DFT results

When Al substituting for Ga (site 3 of 4) in InGa4N5 in Cm (1 in 12) is calculated with PBE0-1/3, the computed widest band gap in the vicinity of the Fermi level is 3.785 eV and the computed energy separation between the highest filled and lowest empty states is 3.785 eV. As measured, InGa4N5 (alloy, P63mc) has a band gap of 2.58 eV (film, 51 nm, band-edge photoluminescence peak).

When the (10-10) facet of Th-Ni-Al compound ThNiAl in P-62m, #189 (12.0 Å thick) is calculated with rVV10 (remark: doubtful: it includes the strain energy of another functional's geometry), the γ_surf is 1.63 J/m^2.

We ran r²SCAN on a S_P center in Nb4InC2P in P-6m2, #187 (substituted fraction x = 1/4) and found that its N(E) within ~0.4 eV of EF is 0.406 states/eV per atom.

When a Co_Pt center (site 1 of 2) in Cr-Pt compound CrPt3 in I4/mmm, #139 (substituted fraction x = 1/24) is calculated with PBEsol+DMFT, the largest persistent d-electron local moment in the paramagnet is 3.407 Bohr magnetons and the largest instantaneous d-shell magnetic moment is 3.683 Bohr magnetons.

When Cd substituting for Au in YAu2 in I4/mmm (1 in 18) is calculated with PBEsol, the N(E) within ~0.4 eV of EF is 0.358 states/eV per atom.

When the (10-10) facet of Pd-Sn compound Pd2Sn in P-62m, #189 (12.8 Å thick) is calculated with BEEF-vdW, the workfunction is 4.79 eV.

When a neutral Se vacancy (6-fold site) in a sheet of Bi2SSe2 (35-atom cell, from the pure elements) is calculated with r²SCAN, the ΔEf is 2.11 eV.

We ran PBEsol on a neutral Rh vacancy (site 1 of 2) in Rh3Pt in I4/mmm (32-atom cell, Pt-rich) and found that its ΔEf is 1.88 eV.

When Hf3CP in Cmcm, #63 is calculated with r²SCAN, the ΔHf is -1.16 eV per atom.

We ran PET-OMAD-S (machine-learned potential) on a Va_Nb⁰ center in Ti-Nb compound Ti3Nb2 in I4/mmm, #139 (supercell of 25 atoms, under niobium-rich conditions) and found that its ΔEf is 1.39 eV.

We ran r²SCAN on In substituting for Ir in Ti3IrO in I4/mcm (1 in 8) and found that its substitutional energy is 1.96 eV.

When the (010) facet of TiMoTaC3 (titanium molybdenum tantalum carbide) in C2/m, #12 (13.9 Å thick) is calculated with PBEsol, the workfunction is 4.24 eV.

We ran HSE06 on Hf6TeS in I222, #23 and found that its ΔHf is -0.56 eV per atom.

When a C_O center (next to 2 Mg and 2 Ti) in karrooite (magnesium dititanate) (substituted fraction x = 1/30) is calculated with HISS, the computed widest band gap in the vicinity of the Fermi level is 2.981 eV, the computed energy separation between the highest filled and lowest empty states is 2.981 eV, the net spin magnetization integrated over the cell is 2 Bohr magnetons and the maximum spin magnetic moment on a single atom is 1.166 Bohr magnetons. Experiment gives undoped MgTi2O5 (pseudobrookite, Cmcm) a band gap of 3.4 eV.

When palladium tetrafluoride (PdF4) in Cmce, #64 is calculated with HSE06+D3(BJ) (remark: doubtful), the computed band gap Eg is 0.92 eV.

We ran r²SCAN on CsCdBiBr6 in P312 and found that its computed smallest direct gap is 3.983 eV.

When the (110) facet of Mn-Cu-Ga compound MnCu2Ga in Fm-3m, #225 (6.2 Å thick) is calculated with BEEF-vdW (remark: doubtful), the spin polarization near EF is -27.75 %.

When the Mn-Fe-Co compound Mn2Fe5Co in P3m1, #156 is calculated with r²SCAN, the single-crystal elastic constant C33 is 638.5 GPa, the single-crystal elastic constant C44 is 170.5 GPa, the isotropic Poisson ratio (VRH) is 0.261, the longitudinal wave velocity of the polycrystalline aggregate is 7.737 km/s, the transverse wave speed cT in a polycrystalline solid is 4.399 km/s and the elastic Debye temperature θD is 676.1 K.

When Ti substituting for Zr (site 3 of 4) in HfZr4C2N3 in I4mm (1 in 20) is calculated with HSE06, the substitutional energy is 0.28 eV.

We ran N12 on a Sb_Ge center (site 1 of 5) in VMo3Ge5Si3 in Pm, #6 (substituted fraction x = 1/10) and found that its N(E) within ~0.4 eV of EF is 0.223 states/eV per atom.

When the Nb-Ag-Hg compound Nb6AgHg3 in Amm2, #38 is calculated with PET-MAD-S 1.6 (machine-learned potential), the cell volume per atom is 18.8 A^3/atom.

When a Sb_Au center in A15 Ta3Au (substituted fraction x = 1/16) is calculated with r²SCAN, the N(E) within ~0.4 eV of EF is 1.025 states/eV per atom.

When Fr3HBrF in C2/m, #12 is calculated with PBEsol (remark: doubtful: the cell and its end members may not have kept one structure), the formation energy referenced to the P-3m1 phases of Fr3HF2 and Fr3HBr2 is 46.86 meV per atom.

When the Y-Ni-Au compound Y5NiAu4 in P4/mmm, #123 is calculated with HISS, the N(E) within ~0.2 eV of EF is 0.484 states/eV per atom.

When the Sc-Ru-Pd compound Sc4RuPd3 in P4/mmm, #123 is calculated with SevenNet-0 (machine-learned potential) (remark: without LO-TO splitting), the highest Γ-point phonon frequency is 224 cm-1.

We ran HSE12 on a neutral P vacancy (4-fold site) in Ca2MgPt7P3 in I-4m2 (26-atom cell) and found that its N(E) within ~0.4 eV of EF is 0.209 states/eV per atom.

When the (11-20) facet of zinc metasilicate (ZnSiO3) in R3m, #160 (9.4 Å thick) is calculated with HSE06, the computed band gap Eg is 4.59 eV.

When the (001) facet of Sc-Ta compound Sc8Ta in I4/mmm, #139 (4.5 Å thick) is calculated with r²SCAN, the γ_surf is 1.19 J/m^2.

When the (100) surface of Ag3In in Pmmn (4.7 Å film) is calculated with PBEsol, the N(E) within ~0.2 eV of EF is 0.440 states/eV per atom.

We ran r2SCAN+D3(BJ)+SOC on a Va_Ta⁰ center (site 3 of 3) in Ta-V-Sn compound Ta3V4Sn in P4/mmm, #123 (cell size N_atoms = 32) and found that its N(E) within ~0.4 eV of EF is 1.092 states/eV per atom.

When the (010) facet of MgZn2Te3 (magnesium zinc telluride) in Cc, #9 (6.6 Å thick) is calculated with r²SCAN, the E_vac − E_CBM is 3.28 eV.

We ran LDA on a sheet of ZrF4 in Ccce (3 layers) and found that its E_vac − E_CBM is 4.59 eV.